{"formula": "CaScAuZn", "sg": "P4mm", "xc": "DFT-r2SCAN", "mean atomic volume [Å^3/atom]": 21.3}
{"formula": "MgZn", "sg": "No. 62", "xc": "DFT-r2SCAN", "mean atomic volume [Å^3/atom]": 17.7}
{"formula": "Ni2Ga2Al", "sg": "No. 164", "xc": "DFT-r2SCAN", "mean atomic volume [Å^3/atom]": 13.5}
{"formula": "Tl2AgAuTe2", "sg": "No. 187", "xc": "r2SCAN+rVV10", "mean atomic volume [Å^3/atom]": 29.2}
{"formula": "BaGa2Sn", "sg": "Pnma", "xc": "DFT-r2SCAN", "mean atomic volume [Å^3/atom]": 27.3}
{"formula": "Cu5As", "sg": "No. 189", "xc": "DFT-r2SCAN", "mean atomic volume [Å^3/atom]": 12.3}
{"formula": "Ni2FeGe", "sg": "No. 11", "xc": "DFT-r2SCAN", "mean atomic volume [Å^3/atom]": 11.5}
{"formula": "V2WMn3", "sg": "No. 123", "xc": "DFT-r2SCAN", "mean atomic volume [Å^3/atom]": 13.3}
{"formula": "LaPtAlGe", "sg": "No. 63", "xc": "DFT-r2SCAN", "mean atomic volume [Å^3/atom]": 21.1}
{"formula": "NbMoSi", "sg": "No. 189", "xc": "DFT-r2SCAN", "mean atomic volume [Å^3/atom]": 15.4}
{"formula": "AgRh2F11", "sg": "No. 140", "xc": "DFT-r2SCAN", "mean atomic volume [Å^3/atom]": 14.4}
{"formula": "La2Cu2AsO2S", "sg": "No. 99", "xc": "DFT-r2SCAN", "mean atomic volume [Å^3/atom]": 17.6}
{"formula": "YAc3O6", "sg": "No. 148", "xc": "DFT-r2SCAN", "mean atomic volume [Å^3/atom]": 19.1}
{"formula": "Pt5Au3", "sg": "Cmmm", "xc": "DFT-r2SCAN", "mean atomic volume [Å^3/atom]": 16.1}
{"formula": "Sr3Cu4Ge4", "sg": "No. 71", "xc": "DFT-r2SCAN", "mean atomic volume [Å^3/atom]": 20.9}
{"formula": "NaLiY2F8", "sg": "No. 63", "xc": "DFT-r2SCAN", "mean atomic volume [Å^3/atom]": 12.6, "measured": "volume 12.46 Å³/atom (293 K, diffraction)"}